Calculated properties

At the DFT-PBEsol level, a sheet of WS2 (+1.5% biaxial strain in its plane) shows an electron affinity of 4.08 eV.
At the DFT-PBE level, ZrSn₃S₆Te₂ [#8] (+2.4% biaxial strain in the (001) plane) shows a computed band gap of 0.00 eV.
Experimentally, ZrS2 (P-3m1) has a band gap of 1.68 eV (n-type). At the HSE06@PBE level, ZrS₂ [#164] (-2.25% biaxial strain in the (0001) plane, other dimensions held) shows a computed band gap of 1.34 eV.
At the DFT (r2SCAN) level, NaNbSe₂ [#194] (+2.4% biaxial strain in the (0001) plane) shows a mean electron effective mass of 0.63 electron masses.
Experimentally, Fe2BO4 (P21/c) has a volume of 9.83 Å³/atom (diffraction). According to PBE+U, warwickite-type Fe₂BO₄ [#62] has a volume of 10.3 Å³ per atom.
At the DFT-PBEsol level, MgNiTi₂O₆ [#146] shows a lattice constant a of 5.019 Å, a lattice constant c of 13.75 Å, a density of 4.561 g/cm³, a mean distance to the nearest neighbour of 1.899 Å, a shortest distance from Ti to its first shell of neighbours of 1.865 Å and a longest distance from Ti to its first shell of neighbours of 2.097 Å.
At the DFT (r2SCAN) level, La₂NiVO₆ [#14] shows a largest spin moment on one atom of 1.650 μB.
In experiments on CuInTe2 (I-42d), the volume is 29.33 Å³/atom (diffraction). According to DFT-PBEsol, CuInTe2 [R3m] has a volume of 29.3 Å³ per atom.
At the DFT (r2SCAN) level, a sheet of SnSb₂Te₄ (+0.75% biaxial strain in its plane) shows a mean distance to the nearest neighbour of 3.074 Å, a height between the outermost atoms of 11.01 Å, a shortest distance from Sb to its first shell of neighbours of 3.012 Å and a longest distance from Sb to its first shell of neighbours of 3.209 Å.
At the HSE06@PBE level, a sheet of BiGe₂SbS₅ (remark: doubtful) shows an electron affinity of 4.78 eV.
At the PET-OMAD-S (machine-learned potential) level, TaNbN₂ [#187] shows a volume of 10.7 Å³ per atom.
According to DFT-PBE, LaBiAl₂O₆ [#155] (+0.75% biaxial strain in the (0001) plane) has a hole mass (harmonic mean over directions) of 1.787 m_e, an energy relative to the unstrained cell of 1.407 meV/atom and a mean in-plane stress, positive in tension of 3.013 GPa.